We ran r²SCANh on Al3Mg8Cu4SiSe16 in P1 and found that its volume is 23.8 Å^3/atom.

When In3AsSe6 in P-1 (spin polarization neglected) is calculated with r²SCAN+rVV10, the volume is 25.7 Å^3/atom.

When Li4Mg24Zn8Hf3O40 in P1 is calculated with DFT-r2SCAN, the volume is 9.7 Å^3/atom.

We ran DFT-r2SCAN on NbHf3Si6As2 in P-1 and found that its volume is 16.6 Å^3/atom.

We ran HSE06+D3 on As2OS2 in P21/c and found that its volume is 23.2 Å^3/atom.

We ran DFT-HSE06 on GeB4O7 in Pmn21 and found that its volume is 8.4 Å^3/atom.

We ran DFT-r2SCAN on Pt4B3 in C2/c and found that its volume is 12.6 Å^3/atom.

When ZnZr2N in C2/m is calculated with DFT (LDA), the volume is 15.4 Å^3/atom.

We ran DFT-r2SCAN on In3Pt4Zr4Te in P-43m and found that its volume is 21.8 Å^3/atom.

We ran r²SCAN+rVV10 on GaNaTe2 in P3m1 and found that its volume is 31.2 Å^3/atom.

When AlMg2LiO4 in Pmc21 is calculated with DFT-r2SCAN, the volume is 8.7 Å^3/atom.

We ran HSE06+D3 on CuAgBaTe2 in P3m1 and found that its volume is 27.8 Å^3/atom.

We ran optB88-vdW on ZrGeSi2Te6 in R3 and found that its volume is 31.2 Å^3/atom.

We ran r²SCAN+rVV10 on ThOTe in P4/nmm and found that its volume is 21.7 Å^3/atom. In the lab, ThOTe (P4/nmm) shows a volume of 21.47 Å³/atom (diffraction).

We ran DFT-r2SCAN on HgNbTa3 in P4/nmm (spin polarization neglected) and found that its volume is 18.7 Å^3/atom.

We ran DFT-HSE06 on TlPO3 in P-421c and found that its volume is 17.2 Å^3/atom.